crystal; symmetry; system; functional; calculated bandgap energy [eV]; experiment
Ba2IrGe; Cm; -; r2SCAN+rVV10; 0.00; -
α-divanadium pentoxide; Pmmn, #59; based on the r²SCAN-rVV10 crystal structure; G₀W₀@PBE; 3.16; band gap 2.1 eV
Ca2SnN; P21/m, #11; -; r2SCAN; 0.00; -
dicadmium stannate; Pbam, #55; -; GW (G₀W₀@r2SCAN); 2.27; -
Cu2CdGeSe3S; Cm, #8; -; GW (G₀W₀@r2SCAN); 0.86; -
delafossite copper(I) ferrite; -; -; r2SCAN0; 2.98; band gap 1.5 eV (delafossite)
Ag2CdSnSe2S2; C2; -; GW (G₀W₀@r2SCAN); 1.17; -
Na4Pu3TiS8; C2/m, #12; -; r2SCAN; 0.18; -
half-Heusler NbRuSb; F-43m; -; GW (G₀W₀@r2SCAN); 0.65; -
Co0.133Al0.867P; F-43m, #216; random alloy; HSE06; 0.27; -
cubic caesium silver antimony chloride; -; based on the r²SCAN-rVV10 crystal structure; evGW0; 3.16; -
YPtSb; F-43m; on the r2SCAN structure; G₀W₀@r2SCAN, plus r2SCAN's shift by spin-orbit coupling; 0.35; band gap 0.16 eV (high-temperature resistivity)
CuGa2AsTe2; I-4m2, #119; -; GW (G₀W₀@r2SCAN); 0.97; -
RbAg2SbS4; P3221, #154; based on the r²SCAN-rVV10 crystal structure; G₀W₀@HSE06; 2.38; -
BaCu2Se2; I4/mmm, #139; -; GW (G₀W₀@r2SCAN); 1.40; BaCu2Se2 (Pnma): band gap 1.8 eV (powder, 295 K, diffuse reflectance)
Zn2Ge3O8; P4332; -; GW (G₀W₀@r2SCAN); 5.38; -
orthorhombic α-cuprous thiocyanate; -; at the r2SCAN geometry; G₀W₀@r2SCAN, plus r2SCAN's shift by spin-orbit coupling; 4.01; CuSCN (phase not stated): band gap 3.5 eV
AgAsSe2; R-3m, #166; at the r2SCAN geometry; G₀W₀@HSE06; 0.41; AgAsSe2 (rocksalt (B1), Fm-3m): band gap 0.9 eV
(C4N4S4Cl2)(PF6); C2/c, #15; -; HSE06; 0.96; -
chalcopyrite CGSe; I-42d, #122; at the r2SCAN geometry; G₀W₀@PBE; 1.10; band gap 1.6 eV
Ag2MoO4; Fd-3m; on the r2SCAN structure; G₀W₀@r2SCAN, plus r2SCAN's shift by spin-orbit coupling; 3.84; optical gap 3.38 eV (the highest of five samples, the lowest being 3.30 eV, at an unstated temperature, by diffuse reflectance, on a powder)
enargite-type copper(I) tetrathiophosphate; -; -; GW (G₀W₀@r2SCAN); 2.23; -
K2Np2PuSe6; C2/m; -; HSE06; 1.12; -
cobaltite (cobalt arsenide sulfide); -; -; GW (G₀W₀@r2SCAN); 1.35; band gap 0.6 eV (cobaltite, 298 K)
CsSmCdSe3; Cmcm, #63; based on the r²SCAN-rVV10 crystal structure; r2SCAN+U, with Sm³⁺ and U = 5 eV; 1.12; band gap 2.45 eV (single crystal, (001) face)
Rb2Fe2Cl7; C2/m; -; HSE06; 1.25; -
Ba3PS; P21/m; -; HSE06; 0.78; -
TiSi2-type RuAl2; -; -; GW (G₀W₀@HSE06); 0.55; band gap 0.3 eV (polycrystal, 95% dense, Arrhenius fit of resistivity above 500 K)
K2RhCl6; Fm-3m, #225; -; HSE06; 1.10; -
Ba5Ge2Sb; I4/mcm, #140; -; HSE06; 0.22; -
BaPtIO6; P312; -; HSE06; 1.31; -
pyrite-type PtP2; Pa-3; -; GW (G₀W₀@r2SCAN); 1.50; -